Computed values

BaSr4Ca (Amm2) was studied in r2SCAN, where its lattice constant a equals 7.069 Å, its lattice constant b equals 12.88 Å, its lattice constant c equals 7.377 Å, its density equals 2.611 g/cm³ and its mean distance to the nearest neighbour equals 4.219 Å.
Within r²SCAN+D3(BJ), TiPt2SSe5 (P3m1) (+2% biaxial strain in the (0001) plane) is found to have a lattice constant a of 3.712 Å, a lattice constant c of 16.14 Å, a density of 7.458 g/cm³, a mean distance to the nearest neighbour of 2.518 Å, a shortest distance from Pt to its first shell of neighbours of 2.441 Å and a longest distance from Pt to its first shell of neighbours of 2.512 Å.
Ba4SbTe2Br (I4/mmm, no. 139) was studied in HSE06, where its lattice constant a equals 6.984 Å, its lattice constant c equals 14.13 Å, its density equals 4.850 g/cm³ and its mean distance to the nearest neighbour equals 3.451 Å.
Within r2SCAN, Mo2WPt6Cu3 (Cmmm, no. 65) (+1% equibiaxial strain in (001)) is found to have a lattice constant a of 3.954 Å, a lattice constant b of 11.84 Å, a lattice constant c of 7.390 Å, a density of 16.67 g/cm³, a mean distance to the nearest neighbour of 2.684 Å and a shortest distance from W to its first shell of neighbours of 2.736 Å.
stannite Cu2HgSiTe4 (under 2 GPa) was studied in HSE06, where its lattice constant a equals 6.081 Å, its lattice constant c equals 11.77 Å, its density equals 6.609 g/cm³, its mean distance to the nearest neighbour equals 2.564 Å, its shortest distance from Te to its first shell of neighbours equals 2.517 Å and its longest distance from Te to its first shell of neighbours equals 2.813 Å. Measurements on Cu2HgSiTe4 (stannite, I-42m) at ambient pressure find a = 6.092, c = 11.831 Å (300 K). Measurements on Cu2HgSiTe4 (tetragonal, I-42m) at ambient pressure find a density of 6.5416 g/cm³ (calculated from X-ray cell).
Within HSE06+D3, LiAg2PCl6 (R3) is found to have a lattice constant a of 7.132 Å, a lattice constant c of 22.55 Å, a density of 2.339 g/cm³, a mean distance to the nearest neighbour of 2.203 Å, a shortest distance from Cl to its first shell of neighbours of 2.023 Å and a longest distance from Cl to its first shell of neighbours of 2.562 Å.
C14H18Br2At2N2 (P-1, no. 2) was studied in r2SCAN, where its lattice constant a equals 7.727 Å, its lattice constant b equals 8.402 Å, its lattice constant c equals 8.779 Å, its density equals 2.607 g/cm³, its mean distance to the nearest neighbour equals 1.298 Å and its shortest distance from C to its first shell of neighbours equals 1.082 Å.
Within HSE06, CaCoS2O8 (C2/m, no. 12) ([100] axis strained uniaxially by +1%) is found to have a lattice constant a of 8.166 Å, a lattice constant b of 5.219 Å, a lattice constant c of 7.105 Å, a density of 3.195 g/cm³, a mean distance to the nearest neighbour of 1.583 Å and a shortest distance from O to its first shell of neighbours of 1.446 Å.
wurtzite-stannite Cu2CdGeS4 ([001] axis strained uniaxially by -0.8%) was studied in HSE06, where its lattice constant a equals 7.756 Å, its lattice constant b equals 6.594 Å, its lattice constant c equals 6.267 Å, its density equals 4.563 g/cm³, its mean distance to the nearest neighbour equals 2.288 Å and its shortest distance from S to its first shell of neighbours equals 2.228 Å. Experimentally, Cu2CdGeS4 (orthorhombic wurtzite-like, Pmn21) has a = 7.702, b = 6.549, c = 6.293 Å (diffraction, on the paper's own axes). Experimentally, unstrained Cu2CdGeS4 (orthorhombic, Pmn21) has a density of 4.6067 g/cm³ (from X-ray cell).
Within HSE06+D3, 1T-HfS2 ([0001] axis strained uniaxially by +1%) is found to have a lattice constant a of 3.615 Å, a lattice constant c of 6.083 Å, a density of 5.851 g/cm³, a mean distance to the nearest neighbour of 2.533 Å, a shortest distance from S to its first shell of neighbours of 2.533 Å and a longest distance from S to its first shell of neighbours of 2.533 Å. When unstrained HfS2 (P-3m1) is measured, the density is 6.03 g/cm³. When unstrained HfS2 (octahedral coordination, P-3m1) is measured, a = 3.635, c = 5.837 Å.
Within HSE06, HgZn4SeTe4 (Cm, no. 8) is found to have a lattice constant a of 22.57 Å, a lattice constant b of 4.335 Å, a lattice constant c of 6.117 Å, a density of 6.057 g/cm³, a mean distance to the nearest neighbour of 2.606 Å and a β of the conventional cell of 105.6 °.
Within HSE06, CdZn5Se4Te2 (P31m, no. 157) (+1.6% equibiaxial strain in (0001)) is found to have a lattice constant a of 7.352 Å, a lattice constant c of 6.799 Å, a density of 5.271 g/cm³, a mean distance to the nearest neighbour of 2.532 Å, a shortest distance from Se to its first shell of neighbours of 2.479 Å and a longest distance from Se to its first shell of neighbours of 2.699 Å.
Mo2Ir3Co3 (Pm, no. 6) ([100] axis strained uniaxially by +0.5%) was studied in r2SCAN, where its lattice constant a equals 5.366 Å, its lattice constant b equals 4.266 Å, its lattice constant c equals 5.345 Å, its density equals 14.82 g/cm³, its mean distance to the nearest neighbour equals 2.589 Å and its shortest distance from Ir to its first shell of neighbours equals 2.581 Å.
Rh2Co (Cm, no. 8) (parallel spins) was studied in PBEsol, where its lattice constant a equals 9.553 Å, its lattice constant b equals 2.646 Å, its lattice constant c equals 6.214 Å, its density equals 11.55 g/cm³ and its mean distance to the nearest neighbour equals 2.550 Å.
Hg2PoTe (P4/mmm, no. 123) ([110] axis strained uniaxially by +1%) was studied in r2SCAN, where its lattice constant a equals 4.387 Å, its lattice constant c equals 6.139 Å, its density equals 10.37 g/cm³, its mean distance to the nearest neighbour equals 3.070 Å, its shortest distance from Po to its first shell of neighbours equals 3.070 Å and its longest distance from Po to its first shell of neighbours equals 3.122 Å.
Within HSE06+D3, C10H7F2N3O (P-1) (at 1.5 GPa) is found to have a lattice constant a of 4.616 Å, a lattice constant b of 9.541 Å, a lattice constant c of 10.16 Å, a density of 1.732 g/cm³, a mean distance to the nearest neighbour of 1.184 Å and a shortest distance from N to its first shell of neighbours of 1.316 Å.